First-principles data

TiF, Cl$_\text{F}$ center in a sheet, 1 in 18 by PBEsol => work function 4.12 eV
NbPdGe (P$\bar{6}$2m), neutral H$_\text{i}$ center, 27-atom cell, from the pure elements by r2SCAN => formation energy 0.40 eV
Hf$_{3}$Rh$_{2}$PdGaAl$_{2}$ (Amm2) by r2SCAN+D3(BJ)-ATM+SOC => density of states within about 0.2 eV of the Fermi level 0.421 states/eV per atom
Mn$_{7}$VB$_{8}$ (C2), close pair by SOGGA (remark: doubtful: it includes the strain energy of another functional's geometry) => interaction energy of the pair (negative for attraction) -0.057 eV
Au$_{5}$Ag$_{2}$(001) (C2/c), 3.7 Å film by r2SCAN+SOC => density of states within about 0.2 eV of the Fermi level 0.354 states/eV per atom
TiAuAl (P$\bar{6}$m2) by r2SCAN => volume 16.5 Å³/atom
AgCuAu$_{2}$Sn$_{2}$(001) (Immm), 13.5 Å film by rev-vdW-DF2 => work function 4.48 eV
Ca3V2O8 (C2/m), Au substituting for V, 1 in 8 by optPBE-vdW => theoretical widest gap near the Fermi level 2.155 eV, theoretical gap between filled and empty levels 0.369 eV [measured: undoped Ca3V2O8 (R3c): optical gap = 3.55 eV (powder, UV-vis diffuse reflectance onset)]
LaNiCuSi2 (P4/nmm), (100) surface, 6.1 Å film by optPBE-vdW => density of states within about 0.2 eV of the Fermi level 0.721 states/eV per atom
Sr2SO5 (C2) by r2SCAN => volume 15.5 Å³/atom
LaIrAs2 (R-3m), (11-20) surface, 8.1 Å film by r2SCAN => mean distance to the nearest neighbour 2.579 Å, distance between the film's outermost nuclei 6.374 Å, shortest distance between two atoms 2.406 Å
Y$_{4}$IrIn (F$\bar{4}$3m), Rh$_\text{Ir}$ center, 1 in 4 by r2SCAN => density of states within about 0.4 eV of the Fermi level 0.769 states/eV per atom